According to GGA-PBE, tetragonal Au3Li (I4/mmm) (biaxially strained by +0.75% in the (001) plane) has an a-axis lattice constant of 4.038 Å, a c of 8.311 Å, a theoretical density of 14.65 g/cm^3, an average nearest-neighbour interatomic distance of 2.855 Å, a minimum first-shell coordination distance d_min of Au of 2.855 Å and a d_max from Au to its first coordination shell of 2.897 Å. According to GGA-PBE, orthorhombic Ga7Ni3Pr2Si2 (Cmcm) has an a-axis lattice constant of 12.92 Å, a lattice constant b of 7.518 Å and a c of 9.657 Å. According to GGA-PBEsol, hexagonal Mn2SSe (P-6m2) (at 20 gigapascals) has an a-axis lattice constant of 3.161 Å, a c of 5.663 Å, a theoretical density of 7.487 g/cm^3, an average nearest-neighbour interatomic distance of 2.270 Å, a minimum first-shell coordination distance d_min of Mn of 2.227 Å and a d_max from Mn to its first coordination shell of 2.555 Å. According to GGA-PBEsol, cubic perovskite NbO3Sr has an a-axis lattice constant of 4.013 Å, a theoretical density of 5.873 g/cm^3, an average nearest-neighbour interatomic distance of 2.173 Å, a minimum first-shell coordination distance d_min of Nb of 2.006 Å and a d_max from Nb to its first coordination shell of 2.006 Å. In experiments on NbO3Sr (Pm-3m), a = 4.02 Å (cubic perovskite).